DFT results

At the r2SCAN meta-GGA level, GdCo2Ni3 (P6/mmm, No. 191) shows a cell volume per atom of 13.5 Å³ per atom.
At the r2SCAN+U+rVV10 fit to orders level, ZnFeOCl3 (Pmm2, No. 25) (transition: Néel) shows a Weiss temperature θ from a fit to spin-configuration energies of -631 K and a spin-wave bandwidth from exchange constants fitted to magnetic orderings of 52 meV.
According to r2SCAN meta-GGA, RhSn4 (I41/amd, No. 141) has a formation energy of -0.15 eV/atom.
At the r2SCAN meta-GGA level, BiCu2BS4 (I-42m) shows a formation energy of -0.34 eV/atom.
According to HSEsol, Cs2GeI2Br4 (C2/m) has a computed energy band gap of 0.74 eV.
At the r2SCAN+rVV10 level, Cu3Mn2O4F2 (C2/m, No. 12) shows a computed energy band gap of 0.00 eV.
At the r2SCAN+U level, Ca2YMo3O8 (R-3m, No. 166) shows a maximum magnetic moment on an individual atom of 1.79 μ_B, a Js of 0.00 T and an energy of the lowest non-ferromagnetic order relative to the ferromagnetic state of -49 meV per magnetic atom.
At the r2SCAN meta-GGA level, SrCaFe2O5 (P4/mmm) shows a cell volume per atom of 12.2 Å³ per atom.
According to r2SCAN meta-GGA, Y2NiSi2 (C2/m) has a computed energy band gap of 0.00 eV.
At the r2SCAN+rVV10 level, Na2PbBr4 (Fd-3m) shows a magnetic moment per atom of 0.00 μB per atom.
At the HSE06 hybrid DFT level, NaBi2TaO6 (R3, No. 146) shows a cell volume per atom of 14.6 Å³ per atom.
According to r2SCAN meta-GGA, LiRhH3 (Pm-3m) (species: H2) has a mean ΔE for complete H2 loss of 1.00 eV per molecule and a maximum mass loss as H2 of 2.68 %.
According to HSE06 hybrid DFT, Rb2Pb2TeSe2 (C2/c) has a computed direct band gap of 1.72 eV.
According to r2SCAN meta-GGA, NaTl2IrF6 (Fm-3m, No. 225) has a density of 7.93 g cm⁻³, a decomposition energy ΔEd (compound minus competing phases) of -16 meV/atom and a cohesive energy Ec of 3.84 eV/atom.
At the DFT (PBEsol) level, YPtAs (P63mc) shows a cell volume per atom of 19.7 Å³ per atom.
At the an optimally tuned hybrid (PBE-based) level, Ca3Ta2O8 (P1, No. 1) shows a short-range HFX fraction αSR (tuned) of 27.2 % and a Wannier spread Ω of the orbital used for tuning of 1.13 Å².
According to r2SCAN+U, CaFeCrO4 (Pnma, No. 62) has a density of 4.81 g cm⁻³ and a decomposition energy ΔEd (compound minus competing phases) of -3 meV/atom.
According to r2SCAN meta-GGA, KGdPdO3 (C2/m, No. 12) has a maximum magnetic moment on an individual atom of 6.85 μ_B, a Js of 0.00 T and an energy of the lowest non-ferromagnetic order relative to the ferromagnetic state of -2 meV per magnetic atom.
According to r2SCAN+rVV10, SrOsSi (P4/nmm, No. 129) has a cell volume per atom of 23.1 Å³ per atom.
According to r2SCANh, NaLa2TaO6 (R3, No. 146) has a computed direct band gap of 5.67 eV and a density of 6.86 g cm⁻³.
At the r2SCAN meta-GGA level, KMgAs (P4/nmm, No. 129) shows a r2SCAN electronic dielectric constant of 5.88.
According to r2SCAN+rVV10, YNbN2I2 (C2/m, No. 12) has a cell volume per atom of 24.9 Å³ per atom.
According to r2SCAN+U, AgTiF6 (Pmc21, No. 26) has a cell volume per atom of 15.8 Å³ per atom. In the lab, AgTiF6 (P-1) shows a volume of 14.10 Å³/atom (diffraction).
At the r2SCAN meta-GGA level, NaHP2O6 (C2, No. 5) shows a density of 2.31 g cm⁻³ and a cohesive energy Ec of 4.84 eV/atom.
According to HSE06 hybrid DFT, RbCoGe2O6 (Cmcm, No. 63) has a computed energy band gap of 4.94 eV.
At the DFT (PBE) level, TaMnFe4Ge2 (R-3m) shows a maximum magnetic moment on an individual atom of 2.80 μ_B, a Js of 0.48 T, an abs(P(EF)) of 97 % and an energy of the lowest non-ferromagnetic order relative to the ferromagnetic state of 77 meV per magnetic atom.
At the HSE06 hybrid DFT level, Na(HF)2F·H2O (Cc, No. 9) shows a computed energy band gap of 8.05 eV.
According to r2SCAN meta-GGA, Tl4WO5 (I4, No. 79) (spin polarization neglected) has a formation energy of -1.44 eV/atom.
According to DFT (PBE), AcAsTe (Pnma, No. 62) has a cell volume per atom of 31.5 Å³ per atom.
According to PBE+U, MnTeO4 (P21/c, No. 14) has a maximum magnetic moment on an individual atom of 4.21 μ_B, a Js of 0.00 T and an energy of the lowest non-ferromagnetic order relative to the ferromagnetic state of -11 meV per magnetic atom.
At the HSE06 hybrid DFT level, BaBeC3 (P4/nmm, No. 129) shows a computed energy band gap of 0.66 eV.
At the r2SCAN meta-GGA level, Ag4Ni3MnO8 (R-3m, No. 166) shows a maximum magnetic moment on an individual atom of 2.59 μ_B, a Js of 0.44 T, an abs(P(EF)) of 100 % and an energy of the lowest non-ferromagnetic order relative to the ferromagnetic state of 6.9 meV per magnetic atom.